First-principles data

Calculations on SrAg$_{2}$S$_{2}$ (#139) with DFT (PBEsol) yield a calculated minimum direct band gap of 0.803 eV.
With MN12-SX, we obtain for C$_{2}$H$_{2}$Cl$_{4}$ (#14) a calculated minimum direct band gap of 6.791 eV.
Calculations on Na2O (Pnma) with HSE06 hybrid DFT yield a calculated minimum direct band gap of 3.372 eV.
With vdW-DF3-opt1, we obtain for C$_{6}$H$_{11}$NO$_{5}$ (#1) (under 4 GPa pressure) a calculated minimum direct band gap of 4.517 eV.
With HSE06 hybrid DFT, we obtain for YAuOS (Cmme) (+1% biaxial strain in the (001) plane) a calculated minimum direct band gap of 1.235 eV, a ΔE vs. the undeformed cell of 1.630 meV/atom and an average in-plane stress (σ$_{xx}$ + σ$_{yy}$)/2 (tensile > 0) of 1.567 GPa.
Calculations on CdZn$_{3}$GeO$_{6}$ (#160) (keeping the CdZn$_{3}$SnO$_{6}$ lattice) with GW (G₀W₀@HSE06) yield a calculated minimum direct band gap of 1.486 eV.
With HSE06 hybrid DFT, we obtain for cadmium hexafluorozirconate (CdZrF$_{6}$) (#163) a calculated minimum direct band gap of 8.118 eV.
With M06-SX, we obtain for Ba$_{4}$AsTe$_{2}$I (#139) a calculated minimum direct band gap of 1.509 eV and a hole conductivity effective mass (directional harmonic mean) of 0.530 m_e.
With DFT-LDA, we obtain for In2AlBN4 (Pm) a calculated minimum direct band gap of 0.979 eV.
With r2SCAN+D3(BJ), we obtain for C$_{2}$H$_{9}$N$_{4}$O$_{4}$As (#9) (under 1 GPa pressure) a calculated minimum direct band gap of 5.360 eV.
Calculations on CSi$_{7}$ (#121) with GFN1-xTB (tight binding) yield a calculated minimum direct band gap of 0.565 eV.
Experimentally, SrHfO3 (Pnma) has a band gap of 6.1 eV (film, spectroscopic ellipsometry). With r2SCAN meta-GGA, we obtain for tetragonal perovskite strontium hafnate (uniaxial [110] strain of +1.5%) a calculated minimum direct band gap of 4.629 eV.
Calculations on IrF3 (R-3c) with GW (G₀W₀@PBEsol) yield a calculated minimum direct band gap of 2.587 eV.
Calculations on KLiCrO$_{4}$ (#82) ((001) biaxial strain, ε = +1%) with r2SCAN+rVV10 yield a calculated minimum direct band gap of 3.413 eV.
Calculations on Ti$_{2}$Fe$_{2}$Co$_{2}$AlGa (#115) with HSEsol yield a calculated minimum direct band gap of 1.139 eV.
In the lab, unstrained Ga2S3 (Cc) shows a band gap of 3.4 eV. Calculations on monoclinic gallium(III) sulfide ((001) biaxial strain, ε = +3.6%) with r2SCAN meta-GGA yield a calculated minimum direct band gap of 2.280 eV.